First-principles data

Measurements on unstrained Gd2Si2O7 (P-1) find a volume of 12.29 Å³/atom (diffraction). At the rigid-ion Morse (force field) level, monoclinic gadolinium pyrosilicate in C2/m (+0.75% equibiaxial strain in (100)) shows an atomic volume of 13.7 Å³ per atom.
According to r2SCAN+D3(BJ), NbIO4F2 in P1 has a compression modulus of 26 GPa.